Simulation summary

Na$_{2}$ScIrO$_{6}$ in I4/m by r²SCAN → volume 11.6 Å³ per atom
BaNi$_{2}$P$_{3}$ in Cmcm by r²SCAN → volume 19.4 Å³ per atom
SrPd$_{2}$Ge in Pmmn by r²SCAN → volume 21.9 Å³ per atom
Np$_{2}$PuS$_{6}$ in Immm by r²SCAN → volume 22.8 Å³ per atom
LaCuGa2 in Cmcm by r²SCAN → volume 19.6 Å³ per atom
SrCdF$_{4}$ in I4$_{1}$/a by r²SCAN → volume 14.6 Å³ per atom
CsNaAgH$_{3}$ in P2$_{1}$/m by r²SCAN → volume 20.7 Å³ per atom
Ta$_{3}$Au$_{4}$ in I4/mmm by r²SCAN → volume 17.4 Å³ per atom
Mn(CO3)2 in P21/c by r²SCAN+U → volume 10.1 Å³ per atom [experimental value: Mn(CO3)2 (C2/c): volume = 14.68 Å³/atom (diffraction)]
Fr$_{2}$GdAgCl$_{6}$ in Fm-3m by r²SCAN+rVV10 → volume 30.8 Å³ per atom
Zr2Ti4C3S3 in C2/c by r²SCAN → volume 13.5 Å³ per atom
SrMg$_{2}$Au$_{4}$ in I4/mmm by r²SCAN → volume 20.5 Å³ per atom
PbFCl-type europium oxychloride in P4/nmm by r²SCAN → volume 17.8 Å³ per atom [experimental value: volume = 17.54 Å³/atom (diffraction)]
Ga$_{3}$Al$_{2}$P$_{3}$S$_{3}$ in Pmm2 by r²SCAN → volume 21.2 Å³ per atom
BaInGa in P-6m2 by r²SCAN → volume 32.7 Å³ per atom
LaCuTa2O7Br in P4/mmm by r²SCAN → volume 14.8 Å³ per atom
Mn5Al in Cmmm by r²SCAN → volume 13.8 Å³ per atom
PuNi2GeH in Cmcm by r²SCAN → volume 13.4 Å³ per atom
TlCuHgCl$_{5}$ in C2/c by r²SCAN+U+rVV10 → volume 26.5 Å³ per atom
CoGa$_{2}$Al$_{6}$ in Immm by r²SCAN → volume 16.9 Å³ per atom
RbIn$_{2}$NpCl$_{6}$ in R3 by r²SCAN+rVV10 → volume 32.4 Å³ per atom
K2Cu(CO3)(PO4) in P-1 by r²SCAN → volume 15.1 Å³ per atom
Cu$_{2}$CoSe$_{4}$ in Imma by r²SCAN → volume 18.4 Å³ per atom
MgMn$_{3}$CrO$_{8}$ in Cm by r²SCAN+U → volume 10.9 Å³ per atom